{"compound": "pyrochlore Pb2Ta2O7", "space_group": "Fd-3m", "system": "at 3 GPa", "method": "r2SCAN", "average electron effective mass [m_0]": 0.97}
{"compound": "lead silicide Pb3Si", "space_group": "R3m, No. 160", "method": "LDA", "remark": "doubtful: it includes the strain energy of another functional's geometry", "ΔEf [eV per atom]": 0.4}
{"compound": "Zr4GeSb7", "space_group": "Pm, No. 6", "method": "LDA", "DOS within ~0.4 eV of EF [states/eV per atom]": 0.305}
{"compound": "tin monoxide (SnO)", "system": "2D sheet, uniaxially strained by +1% along a shortest lattice vector", "method": "r2SCAN", "conduction band minimum below the vacuum level [eV]": 2.4}
{"compound": "Al-Cu compound AlCu", "space_group": "P4/mmm, No. 123", "method": "WC", "DOS within ~0.2 eV of EF [states/eV per atom]": 0.330}
{"compound": "α-zirconium", "method": "PBEsol", "average volume per atom [Å^3/atom]": 22, "measured": "volume = 23.28 Å³/atom (diffraction)"}
{"compound": "Sr2BN2I", "space_group": "R-3m, No. 166", "method": "PBE", "ΔEf [eV per atom]": -1.5}
{"compound": "lead titanium tin oxide PbTi2SnO6", "space_group": "P4/mmm, No. 123", "system": "at 1.5 gigapascals", "method": "TPSS", "remark": "doubtful", "average electron effective mass [m_0]": 0.66}
{"compound": "Au-Cu-Sn compound AuCuSn2", "space_group": "P-6m2, No. 187", "system": "biaxial ε∥ = -1.6%, (0001) plane", "method": "PBE", "DOS within ~0.2 eV of EF [states/eV per atom]": 0.361, "strain energy per atom [meV/atom]": 4.874, "direction-averaged in-plane stress σip (positive for tension) [GPa]": -2.207}
{"compound": "hexagonal cesium magnesium chloride", "space_group": "P6_3/mmc, No. 194", "system": "(0001) in-plane biaxial strain of -4.5%, no out-of-plane cell relaxation", "method": "HSE06", "computed electronic band gap [eV]": 6.8, "measured": "unstrained CsMgCl3 (P63/mmc): band gap = 8.5 eV"}
{"compound": "Ba2ZrTiO6", "space_group": "Fm-3m", "system": "+0.8% biaxial strain in the (110) plane", "method": "PBE", "average volume per atom [Å^3/atom]": 14}
{"compound": "W2NbTaC2N2", "space_group": "Pmm2, No. 25", "system": "biaxial ε∥ = +3%, (001) plane", "method": "MACE-MPA-0 (machine-learned potential)", "average volume per atom [Å^3/atom]": 11}
{"compound": "sodium gallium sulfide NaGaS2", "space_group": "P-6m2, No. 187", "method": "PBE+D3(BJ)", "average volume per atom [Å^3/atom]": 24}
{"compound": "Ba-Pb compound BaPb3", "space_group": "R-3m, No. 166", "method": "r2SCAN", "average volume per atom [Å^3/atom]": 34}
{"compound": "LiP2VSe6", "space_group": "C2", "method": "LDA", "near-EF spin polarization [%]": 99.99, "maximum spin magnetic moment on a single atom [μ_B]": 1.705}
{"compound": "rhenium boride Re3B", "space_group": "Cmcm, No. 63", "method": "r2SCAN", "DOS within ~0.2 eV of EF [states/eV per atom]": 0.526}
{"compound": "gallium scandium aluminum nitride GaScAl2N4", "space_group": "R-3m, No. 166", "method": "PET-OMat-S (machine-learned potential)", "wavenumber of the lowest-lying optical phonon at the Brillouin zone centre (negative if imaginary) [cm-1]": 117.2}
{"compound": "GeBiSbS4", "space_group": "R3m, No. 160", "method": "rVV10", "computed electronic band gap [eV]": 0.2}
{"compound": "AlGa2BAs4", "space_group": "P3m1, No. 156", "system": "uniaxially strained by -3% along [1-100]", "method": "PBEsol", "a-axis lattice constant [Å]": 3.758, "length of lattice vector c [Å]": 12.86, "density [g/cm^3]": 4.938, "mean nearest-neighbour distance [Å]": 2.286, "smallest first-neighbour distance of gallium [Å]": 2.373, "longest Ga bond length in the first coordination shell [Å]": 2.449}
{"compound": "ordered Sn0.5Si0.5O2", "space_group": "P2, No. 3", "method": "BLYP", "average volume per atom [Å^3/atom]": 18}
{"compound": "ordered Hf0.75Zr0.25O2", "space_group": "P-42m, No. 111", "system": "uniaxially strained by -0.5% along [001]", "method": "PBE", "strain energy per atom [meV/atom]": 0.290, "σ (uniaxial, tension positive) [GPa]": -1.309}
{"compound": "tantalum vanadium oxide Ta3VO10", "space_group": "Pm, No. 6", "method": "PBEsol", "remark": "doubtful", "average electron effective mass [m_0]": 2.42}
{"compound": "AlB2-type scandium diboride", "space_group": "P6/mmm, No. 191", "system": "uniaxially strained by +1% along [11-20]", "method": "SevenNet-l3i5 (machine-learned potential)", "average volume per atom [Å^3/atom]": 10, "measured": "unstrained ScB2 (P6/mmm): volume = 10.08 Å³/atom (diffraction)"}
{"compound": "ZnHgSiS4", "space_group": "I-4, No. 82", "method": "PBE", "ΔEf [eV per atom]": -0.6}
{"compound": "zinc-blende copper(I) chloride", "method": "PBEsol", "average volume per atom [Å^3/atom]": 19, "measured": "volume = 19.90 Å³/atom (diffraction)"}
{"compound": "ordered Al0.5In0.5N", "space_group": "P4/mmm, No. 123", "method": "PBE", "density [g/cm^3]": 6.387, "mean nearest-neighbour distance [Å]": 2.225, "a-axis lattice constant [Å]": 3.150, "length of lattice vector c [Å]": 4.451, "average Al-site bond length (6 nearest neighbors) [Å]": 2.226}
{"compound": "L10 CuAu", "space_group": "P4/mmm, No. 123", "method": "PBEsol", "average volume per atom [Å^3/atom]": 14, "measured": "volume = 14.39 Å³/atom (diffraction)"}
{"compound": "indium gallium aluminum arsenide InGaAlAs3", "space_group": "P3m1, No. 156", "system": "biaxial ε∥ = -1.5%, (0001) plane", "method": "PBE", "average volume per atom [Å^3/atom]": 25}
{"compound": "Ta-Al-Co compound TaAlCo6", "space_group": "P-6m2, No. 187", "method": "AM05", "DOS within ~0.2 eV of EF [states/eV per atom]": 1.328, "near-EF spin polarization [%]": -57.84, "maximum spin magnetic moment on a single atom [μ_B]": 1.025}
{"compound": "Fe-Pt-Ni compound Fe2PtNi", "space_group": "Pmmm, No. 47", "method": "EAM (force field)", "average volume per atom [Å^3/atom]": 12}
{"compound": "WCrN2", "space_group": "P3m1", "method": "r2SCAN", "DOS within ~0.2 eV of EF [states/eV per atom]": 0.288, "Fermi velocity averaged over the Fermi surface [10⁵ m/s]": 3.333, "near-EF spin polarization [%]": 48.23, "maximum spin magnetic moment on a single atom [μ_B]": 2.166}
{"compound": "ordered Cd0.25Zn0.75Se", "space_group": "P-43m, No. 215", "method": "PBEsol", "remark": "doubtful", "static k value": 11}